scandium indium gallium nitride ScIn2GaN4 (Cm, No. 8) by GGA-PBE -> volume 14.6 Å³/atom
copper zinc tin oxide CuZnSn2O6 (R3, No. 146), under 8 GPa pressure by GGA-PBE -> volume 11.2 Å³/atom
tungsten molybdenum selenide WMoSe6 (Pmma, No. 51), under 0.5 GPa pressure by optB88-vdW -> volume 33.3 Å³/atom
Pb3SeTe2 (P-6m2, No. 187) by GGA-PBEsol -> volume 31.9 Å³/atom
TiPtSe2Te2 (Pm) by PBE+D3(BJ) -> volume 22.7 Å³/atom
NiTiGeSi (Pm, No. 6) by GGA-PBE -> volume 14.6 Å³/atom
CsCl-type ZnLa by WC -> volume 25.1 Å³/atom; vs measured: volume = 26.37 Å³/atom (diffraction)
europium manganese cobalt arsenide EuMnCoAs2 (I-4m2, No. 119), -2.4% [110] uniaxial strain by SevenNet-0 (machine-learned potential) -> volume 17.8 Å³/atom
intermetallic SrEuAl8 (Cmmm, No. 65), (001) in-plane biaxial strain of -4.5% by GGA-PBE -> volume 20.7 Å³/atom
calcium fluoride CaF2 (Pmc21, No. 26) by SevenNet-l3i5+D3(BJ) (machine-learned potential) -> volume 14.3 Å³/atom; vs measured: CaF2 (Fm-3m): volume = 13.58 Å³/atom (diffraction)
HfNb2CN2 (Imm2) by GGA-PBEsol -> volume 11.0 Å³/atom
lead titanium tin oxide Pb3Ti2SnO9 (Pm, No. 6) by GGA-PBEsol -> volume 12.9 Å³/atom